First-principles data

(C2H4O2)2(Cl2) (P-1) was studied in r2SCAN+D4, where its V/N equals 11.8 Å³ per atom.
Within PBE, cadmium(II) sulfide (CdS) (No. 109) is found to have a V/N of 21.1 Å³ per atom. When CdS (F-43m) is measured, the volume is 24.81 Å³/atom (diffraction).
Within r2SCAN, VMnSr₂O₆ (No. 225) is found to have a V/N of 11.1 Å³ per atom.
Within r2SCAN+U, Cr₃K₂F₉ (No. 65) is found to have a V/N of 14.2 Å³ per atom.
Within r2SCAN, Fe₂Mn₅S₈ (No. 111) is found to have a V/N of 21.4 Å³ per atom.
ZnCa₂Li (No. 225) was studied in LDA, where its V/N equals 24.3 Å³ per atom.
Within r2SCAN, OsRuHfSi (No. 216) is found to have a V/N of 14.7 Å³ per atom.
Sn₆Pd₂Li (No. 127) was studied in r2SCAN, where its V/N equals 21.6 Å³ per atom.